First-principles data

compound & space group & theory & remark & result & experiment \\
\hline
TiP$_2$Se$_6$ & Fdd2 & r2SCAN+SOC & - & valence spin splitting 18 meV; conduction spin splitting 8 meV & - \\
Cs3Rb4NaI8 & R-3m & r2SCAN+rVV10 & - & nearest neighbours (Na–I) 3.50 Å; nearest neighbours (Rb–I) 3.60 Å; nearest neighbours (Cs–I) 3.76 Å & - \\
samarium oxide bromide (SmOBr) & P4/nmm & HSE & 4f levels left out & calculated band gap 5.59 eV & - \\
RuSn2 & I4/mcm & r²SCAN & - & volume 19.6 Å³ per atom & volume = 19.37 Å³/atom (diffraction) \\